Computed values

DFT (r2SCAN) gives Pt₂Al₃ intermetallic (P3̄m1) (+2% [112̄0] uniaxial strain, lateral dimensions fixed) a density of states within about 0.2 eV of the Fermi level of 0.169 states/eV per atom, an energy relative to the unstrained cell of 5.269 meV/atom and a uniaxial stress, positive in tension of 5.199 GPa.

DFT (r2SCAN) gives ZnSnSb₂ (zinc tin antimonide) (I4̄2d) (uniaxial [110] strain of +2.4%) (remark: doubtful: the gap is so narrow that the bands may be crossed or inverted) a computed smallest direct gap of 0.104 eV. Experimentally, unstrained ZnSnSb2 (I-42d) has a band gap of 0.4 eV.

optB88-vdW predicts that InGaMgO₄ (indium gallium magnesium oxide) (R3m) (+1.6% equibiaxial strain in (0001)) has a mean electron effective mass of 0.22 m_e.

rSCAN predicts that TiSn3S6Te2 (P3m1) has a density of states within about 0.4 eV of the Fermi level of 0.276 states/eV per atom.

DFT-LDA predicts that SrZnBiSb (strontium zinc bismuth antimonide) (I4/mmm) has a volume of 26.8 Å³/atom.

mTASK predicts that Cs₂InSb (cesium indium antimonide) (P2₁/m) (uniaxial [010] strain of +1%) has a mean electron effective mass of 1.16 m_e.

DFT (r2SCAN) predicts that AuIn₃As₂S₂ (P4̄m2) has a lowest optical phonon at the zone centre (negative if imaginary) of -33.81 cm⁻¹.

RPA@r2SCAN predicts that As2Te5 (C2/m) (remark: doubtful: it includes the strain energy of another functional's geometry) has a formation energy of 0.06 eV/atom.

HSE12s gives CeIrAl₄Sn₂ intermetallic (P4/mmm) a computed band gap of 0.00 eV.

DFT (PBEsol) predicts that Ir₅Pt intermetallic (Cmmm) has a density of states within about 0.2 eV of the Fermi level of 1.006 states/eV per atom.

SCAN gives BiMoN₃ (bismuth molybdenum nitride) (Ama2) (uniaxial [100] strain of +1%) a computed smallest direct gap of 1.293 eV.

hybrid DFT (HSE06) predicts that KTlMnSnI₆ (R3) has a density of 4.693 g/cm³, a mean distance to the nearest neighbour of 3.076 Å, a lattice constant a of 8.387 Å, a lattice constant c of 20.54 Å and a mean distance from the K site to its 6 nearest neighbours of 3.611 Å.

M08-HX predicts that As₂O₃ (P6₃mc) has a computed smallest direct gap of 5.617 eV. Experimentally, As2O3 (monoclinic, P21/c) has a band gap of 4.0 eV.

DFT (PBEsol) gives Cd₅S₃SeTe (R3m) (pressure: 4 GPa) a volume of 20.6 Å³/atom.

r2SCAN+D3(BJ) predicts that C8H10N2O3 (Cc) (at 4 GPa) (remark: doubtful: two programs disagree under rVV10) has a lattice constant b of 7.859 Å and a lattice constant c of 7.416 Å. Experimentally, C8H10N2O3 (Cc) has a = 14.15, b = 9.285, c = 8.108 Å (single crystal, 223 K, single-crystal X-ray diffraction, on the paper's own axes).

rVV10 predicts that TaSn₂S₆ (tantalum tin sulfide) (R3̄) has a density of states within about 0.2 eV of the Fermi level of 0.256 states/eV per atom, a shear modulus (Hill average) of 20.43 GPa, a Young's modulus (Hill average) of 51.75 GPa, an elastic constant C11 of 116.0 GPa, an elastic constant C12 of 36.76 GPa and an elastic constant C13 of 14.62 GPa.

PET-OMat-S (machine-learned potential) predicts that Co₂Cu₅ intermetallic (R3̄m) has a bulk modulus of 156 GPa.

DFT (r2SCAN) gives SrPd₂In intermetallic (Pmmn) a formation energy of -0.70 eV/atom.

DFT-LDA predicts that YSi2 (P6/mmm) (+1.12% shear strain between [1-100] and [11-20]) has a computed band gap of 0.00 eV. When unstrained YSi2 (phase not stated) is measured, the band gap is 0 eV (metallic, no gap).

DFT (PBEsol) gives RbCo₃O₆ (rubidium cobalt oxide) (C2/m) (-2% equibiaxial strain in (010)) a longest distance from O to its first shell of neighbours of 1.870 Å and a strain normal to the (010) plane of 0.877 %.

DFT-LDA gives V2Mn4GeSi (P4/mmm) a density of states within about 0.2 eV of the Fermi level of 0.846 states/eV per atom.

N12 predicts that Rb2SnPo2 (Ibam) (remark: doubtful) has a hole mass (harmonic mean over directions) of 1.160 m_e.

r2SCAN+SOC gives Ba₂PdCu₃Ga₄ intermetallic (P4̄m2) a density of states within about 0.2 eV of the Fermi level of 0.454 states/eV per atom.

hybrid DFT (HSE06) gives Pd₂Al₃ intermetallic (P6₃/mmc) (remark: doubtful: the cell is unstable against strain in DFT) an elastic constant C11 of 101.9 GPa, an elastic constant C12 of 133.6 GPa, an elastic constant C13 of 98.90 GPa, an elastic constant C33 of 185.4 GPa and an elastic constant C44 of 68.79 GPa.